Calculations on Pb3HfTi2O9 (Cmmm) with DFT (PBEsol) (remark: without LO-TO splitting) yield a highest phonon wavenumber at q = 0 (without LO–TO splitting) of 803 cm⁻¹.
With PET-OMAD-S (machine-learned potential), we obtain for LiAgO (P4/mmm) (at 2.5 gigapascals) (remark: without LO-TO splitting) a highest phonon wavenumber at q = 0 (without LO–TO splitting) of 595 cm⁻¹.
In experiments on FeSi (cubic B20, P213) at ambient pressure, the highest zone-centre phonon is 454 cm⁻¹ (single crystal, 4 K, far-infrared reflectivity). Calculations on epsilon-FeSi (at 16 gigapascals) with DFT (PBEsol) (remark: without LO-TO splitting) yield a highest phonon wavenumber at q = 0 (without LO–TO splitting) of 524 cm⁻¹.
With DFT-LDA, we obtain for B2 ZnY (Pm$\bar{3}$m) (+2% biaxial strain in (111), no Poisson relaxation) (remark: without LO-TO splitting) a highest phonon wavenumber at q = 0 (without LO–TO splitting) of 149 cm⁻¹.
Calculations on hcp Ru (P63/mmc) (+1% biaxial strain in the (0001) plane) with GFN1-xTB (tight binding) (remark: without LO-TO splitting) yield a highest phonon wavenumber at q = 0 (without LO–TO splitting) of 200 cm⁻¹.
With PET-OMat-S (machine-learned potential), we obtain for ZrB$_2$ (P6/mmm) (lattice fixed to that of AlB$_2$) (remark: without LO-TO splitting) a highest phonon wavenumber at q = 0 (without LO–TO splitting) of 954 cm⁻¹.
Experiment gives TiSrO3 (cubic perovskite, Pm-3m) at ambient pressure a highest zone-centre phonon of 546 cm⁻¹ (earlier experimental reports). Calculations on TiSrO$_3$ (P4mm) (at 15 gigapascals) with DFT (PBEsol) (remark: without LO-TO splitting) yield a highest phonon wavenumber at q = 0 (without LO–TO splitting) of 622 cm⁻¹.
Calculations on AlPbS$_2$F (P4/mmm) with DFT (PBEsol) (remark: without LO-TO splitting) yield a highest phonon wavenumber at q = 0 (without LO–TO splitting) of 463 cm⁻¹.
With MACE-MPA-0 (machine-learned potential), we obtain for BaAg$_4$SrO$_4$ (C2) (remark: without LO-TO splitting) a highest phonon wavenumber at q = 0 (without LO–TO splitting) of 493 cm⁻¹.
Experimentally, GeO2 (P42/mnm) has a highest zone-centre phonon of 870 cm⁻¹ (rutile, single crystal, nonpolarized backscattering Raman). With rSCAN, we obtain for argutite (GeO$_2$) (remark: without LO-TO splitting) a highest phonon wavenumber at q = 0 (without LO–TO splitting) of 872 cm⁻¹.
Calculations on Ge$_2$V$_2$Te$_5$ (P$\bar{3}$m1) with rVV10 (remark: without LO-TO splitting) yield a highest phonon wavenumber at q = 0 (without LO–TO splitting) of 177 cm⁻¹.
When LiF (Fm-3m) is measured, the highest zone-centre phonon is 305.2 cm⁻¹. With DFT (PBE), we obtain for LiF (Fm-3m) (remark: without LO-TO splitting) a highest phonon wavenumber at q = 0 (without LO–TO splitting) of 279 cm⁻¹.
With MACE-MPA-0 (machine-learned potential), we obtain for HfVMn (Imma) (remark: without LO-TO splitting) a highest phonon wavenumber at q = 0 (without LO–TO splitting) of 272 cm⁻¹.
Experiment gives Sn (diamond cubic (alpha-Sn), Fd-3m) a highest zone-centre phonon of 198 cm⁻¹ (film, 300 K, Raman spectroscopy). Calculations on alpha-Sn (Fd$\bar{3}$m) with revTPSS (remark: without LO-TO splitting) yield a highest phonon wavenumber at q = 0 (without LO–TO splitting) of 188 cm⁻¹.
In experiments on RuO2 (P42/mnm), the highest zone-centre phonon is 716 cm⁻¹ (rutile, single crystal, B2g, highest of Raman-active modes only, Raman scattering). With DFT-LDA, we obtain for rutile-type RuO$_2$ (remark: without LO-TO splitting) a highest phonon wavenumber at q = 0 (without LO–TO splitting) of 751 cm⁻¹.
Calculations on a two-dimensional (2D) nanosheet of Bi$_2$Se$_2$Te (biaxial in-plane strain ε = -1%) with MACE-MPA-0+D3(BJ) (machine-learned potential) (remark: without LO-TO splitting) yield a highest phonon wavenumber at q = 0 (without LO–TO splitting) of 201 cm⁻¹.